DFT results

With r²SCAN+rVV10, we obtain for Cs$_2$GeO$_2$S [#12] a splitting of the top two valence bands of 0.00 eV.

Calculations on NaCrC$_2$O$_6$ [#148] with r²SCAN+U yield an average QTAIM charge of Na of 0.90 e, an average QTAIM charge of Cr of 1.97 e, an average QTAIM charge of C of 2.39 e and an average QTAIM charge of O of -1.28 e.

Calculations on Li$_3$SbO$_3$ [#217] with r2SCAN yield an electron effective mass m* of 1.80 m_e.

Calculations on Cs2LiYbI6 [Fm-3m] with r²SCAN+rVV10 yield a m(Yb) of 0.65 μB and a m(I) of 0.03 μB.

With r2SCAN, we obtain for Cu$_6$ZrSi$_2$ [#123] an average QTAIM charge of Zr of 1.61 e, an average QTAIM charge of Cu of -0.12 e and an average QTAIM charge of Si of -0.44 e.

When BaMg(CO3)2 (R-3m) is measured, the refractive index is 1.694 (at 589 nm, in the basal plane, 298 K, immersion). Calculations on norsethite barium magnesium carbonate [#166] with r²SCAN shifted to the HSE06 gap yield a refractive index n (λ → ∞) of 1.65, an ε$_∞$ of 2.71, a n(589 nm) of 1.66, an optical birefringence (λ → ∞) of 0.165, a birefringence Δn at 589 nm of 0.173 and an Abbe number V$_d$ of 69.

Calculations on NiSr$_4$Sb$_3$O$_{12}$ [#229] with r²SCAN+U yield a net spin moment of 0.09 μ_B/atom.

Calculations on ZnNi$_3$Zr$_3$ [#63] with r2SCAN yield a ΔH$_f$ of -0.40 eV/atom.